Formula  Space group  System  observed  Theory  Remark  Result
MnIr3Al2  P-3m1  P = 10 GPa  -  DFT-PBEsol  -  density of states within about 0.2 eV of the Fermi energy 0.339 states/eV per atom; spin polarization near the Fermi level 93.90 %; maximum spin magnetic moment on a single atom 3.318 Bohr magnetons; MCA energy (positive for easy-axis anisotropy) 0.242 meV/atom; MAE per unit volume (positive for easy-axis anisotropy) 3.003 MJ/m³; element-resolved orbital moment for the most magnetic element 0.078 Bohr magnetons
MgCdBeSnS4  I-4  -  -  DFT-r2SCAN  -  direction-averaged hole mass mh (harmonic mean) 0.469 m0
D019 Ti3Sn  P63/mmc  +1% biaxial strain in the (0001) plane  -  DFT-PBEsol  doubtful: the average over energy may be far from the value at the Fermi level itself, and can even change the other way  density of states within about 0.2 eV of the Fermi energy 1.093 states/eV per atom
Ge2H6Zn  P2_1/c  -  -  HSE06+D3  -  computed energy gap 3.6 eV
NdZnIn3  I4mm  -  -  mBEEF  -  net magnetization 0.7 Bohr magnetons per atom
Sr2Ni4GeP3  Amm2  -  -  MACE-MPA-0 (machine-learned potential)  -  heat of formation -0.7 eV/atom
KNa2Au3AsP  P1  -  -  TASK  -  computed energy gap 0.9 eV
Mg2Pt4B  Cmmm  -  -  DFT-r2SCAN  -  heat of formation -0.6 eV/atom
ZrTiCu  Cmmm  -  -  PET-OMat-S (machine-learned potential)  without LO-TO splitting  highest Γ-point phonon frequency 243 cm^-1
C6Al2Cl10N2Te4  P-1  -  -  DFT (LDA)  -  direction-averaged hole mass mh (harmonic mean) 2.061 m0
ScMn2Al4  I4/mmm  -  -  DFT-r2SCAN  -  bulk modulus B 91 GPa
Ta4IrCd3  Pmmm  -  -  N12  -  density of states within about 0.2 eV of the Fermi energy 0.592 states/eV per atom
MgGa3  Pm-3m  -  -  GW (G₀W₀@PBE)  -  density of states within about 0.2 eV of the Fermi energy 0.344 states/eV per atom
Fe3PdNi12  P4/mmm  strained +1.5% in shear between [001] and [110]  -  DFT-PBEsol  -  mean NN distance 2.441 Å; minimum distance from Ni to its nearest neighbors 2.419 Å; largest Ni–ligand distance in the first coordination shell 2.574 Å
HfZr3STe7  P3m1  -  -  r2SCAN+D3(BJ)  -  density of states within about 0.4 eV of the Fermi energy 0.252 states/eV per atom
RuFe3Zn4  P4/mmm  -  -  DFT-r2SCAN  -  net magnetization 1.1 Bohr magnetons per atom
AuCl3 (gold trichloride)  P2_1/c  P = 2 GPa  AuCl3 (P21/c) at ambient pressure: volume = 26.81 Å³/atom (diffraction)  rev-vdW-DF2  -  atomic volume 23 Å3/atom
Cu2CoS3  Pmmn  +1% strain applied along the [001] axis  -  DFT (LDA)  -  density of states within about 0.4 eV of the Fermi energy 0.700 states/eV per atom
B6As5Sb  Pm  ε_biax = -1% in the (100) plane  -  GLLB-SC  -  computed energy gap 1.2 eV
stannite copper cadmium germanium selenide  I-42m  -  band gap = 1.29 eV (α, stannite type)  DFT-HSE06  -  computed Eg (direct) 0.873 eV
FeCoNi2  Pmmm  -  -  DFT-PBEsol  -  heat of formation 0.0 eV/atom
TiSe  Pnma  -2.4% biaxial strain in the (001) plane  -  DFT-r2SCAN  -  optical reflectivity at a wavelength of 589 nm 47.73 %; refractive index at a wavelength of 589 nm 2.864; extinction coefficient at 589 nm 2.643; refractive index at a wavelength of 193 nm 2.220; extinction coefficient at 193 nm 2.091
CaTiSeO6  P312  -  -  PBEsol+DMFT  -  largest persistent d-electron local moment in the paramagnet 0.030 Bohr magnetons; largest instantaneous d-shell magnetic moment 1.144 Bohr magnetons
SrNiSO6  P312  +1% biaxial (0001) strain at constant perpendicular cell length  -  DFT-HSE06  doubtful  direction-averaged hole mass mh (harmonic mean) 3.162 m0